First-principles data

## chalcopyrite LiInTe2 (I-42d), +1.6% biaxial strain in the (110) plane
r²SCAN+D3(BJ) results
theoretical direct gap Eg,dir: 1.885 eV
lab value: unstrained LiInTe2 (chalcopyrite, I-42d): band gap 1.46 eV

## HfAuIn (F-43m, No. 216), +1% isotropic strain within the (001) plane
HSE results
theoretical direct gap Eg,dir: 1.113 eV

## B2NP (R3m, No. 160), -0.75% isotropic strain within the (0001) plane
GFN1-xTB (tight binding) results
theoretical direct gap Eg,dir: 1.096 eV

## CsRbLi4BiSb (Pmm2), at 4 GPa
HSE results
theoretical direct gap Eg,dir: 1.405 eV

## CdMg3SeTe3 (Amm2, No. 38)
GW (G₀W₀@r²SCAN) results
theoretical direct gap Eg,dir: 2.743 eV

## K2Pt3Se4 (Fmmm, No. 69)
RS-DDH results
theoretical direct gap Eg,dir: 2.110 eV

## In2AlP2As (I-4m2, No. 119)
SG4 results
theoretical direct gap Eg,dir: 0.911 eV

## Sr2LaAgF8 (I4/mmm)
DD-RSH-CAM results
theoretical direct gap Eg,dir: 9.253 eV

## L21 TaFe2Al, +2.4% isotropic strain within the (110) plane
mBEEF results
theoretical direct gap Eg,dir: 0.657 eV

## Cu2InAlSe4 (I-4)
M06-2X results
theoretical direct gap Eg,dir: 4.282 eV

## CsKRb2Mg4P4 (I4mm)
RS-DDH results
theoretical direct gap Eg,dir: 2.648 eV

## SnS2 (Fd-3m)
HSE results
theoretical direct gap Eg,dir: 2.225 eV
lab value: SnS2 (CdI2 type (C6), P-3m1): smallest direct gap 2.88 eV (direct transition, optical absorption)

## MgCdGe2P3As (P1), +3% uniaxial strain along [010]
TASK results
theoretical direct gap Eg,dir: 2.015 eV

## RbAu3S2 (P-3m1, No. 164), at the lattice parameters of CsAu3S2
r²SCAN results
theoretical direct gap Eg,dir: 2.786 eV

## Mg3Nb2O8 (C2/m, No. 12), uniaxial strain ε = -3% along [001]
SCAN results
theoretical direct gap Eg,dir: 4.983 eV

## B20 RuGe (P2_13, No. 198), +2.25% (111) biaxial strain, out-of-plane dimension fixed
B3PW91 results
remark: doubtful
theoretical direct gap Eg,dir: 1.066 eV
lab value: unstrained RuGe (B20 cubic, P213): band gap 0.15 eV (ceramic, electrical resistivity)

## C (Fd-3m), -1.2% biaxial strain in the (110) plane
MS0 results
theoretical direct gap Eg,dir: 6.699 eV
lab value: unstrained C (diamond, Fd-3m): smallest direct gap 7.4 eV (300 K)

## Li4AgCl5 (R3m, No. 160), uniaxial strain ε = +1% along [1-100]
HSE12s results
theoretical direct gap Eg,dir: 4.401 eV

## SnHf3O8 (Immm, No. 71)
DD-RSH-CAM+SOC results
theoretical direct gap Eg,dir: 5.874 eV

## Sr2LaTaO6 (C2/m, No. 12), at the lattice parameters of Ba2LaTaO6
HSE results
theoretical direct gap Eg,dir: 5.254 eV

## ScAlF6 (Fm-3m, No. 225), at the lattice parameters of YAlF6
HSE results
theoretical direct gap Eg,dir: 8.333 eV

## Sr3CaO4 (Pm-3m, No. 221)
TASK results
theoretical direct gap Eg,dir: 4.894 eV

## Cd3ZnTe3S (Pmm2, No. 25), uniaxial strain ε = +1% along [001]
DD-RSH-CAM+SOC results
theoretical direct gap Eg,dir: 1.359 eV

## Sn2PtS3Se3 (P3m1), at 2 GPa
sX-LDA results
theoretical direct gap Eg,dir: 1.445 eV

## SiC (Imm2, No. 44), +2.25% isotropic strain within the (010) plane
PBE0 results
theoretical direct gap Eg,dir: 3.277 eV
lab value: unstrained SiC (cubic, F-43m): smallest direct gap 6.0 eV (300 K)

## GeH2 (P4_32_12, No. 96)
HISS results
theoretical direct gap Eg,dir: 2.330 eV

## CdTiSO6 (P312)
GW (G₀W₀@r²SCAN) results
theoretical direct gap Eg,dir: 4.287 eV

## N (Immm, No. 71), under an applied pressure of 4.5 GPa
HSE06+D3(BJ) results
theoretical direct gap Eg,dir: 8.981 eV
lab value: N2 (Pa-3): optical gap 8.5 eV (film, 6 K, VUV absorption)

## In7P2As2Sb3 (R3m, No. 160)
PBE0 results
theoretical direct gap Eg,dir: 0.399 eV

## AlB2N3 (P3m1), -1% biaxial strain in the (11-20) plane
evGW0@r²SCAN results
theoretical direct gap Eg,dir: 6.266 eV

## BeCd4Se3Te2 (Imm2, No. 44), at the lattice parameters of BeZn4Se3Te2
r²SCAN results
theoretical direct gap Eg,dir: 1.502 eV

## Sr2ZnO3 (Pnma, No. 62), +1% isotropic strain within the (100) plane
PBE0 results
theoretical direct gap Eg,dir: 4.941 eV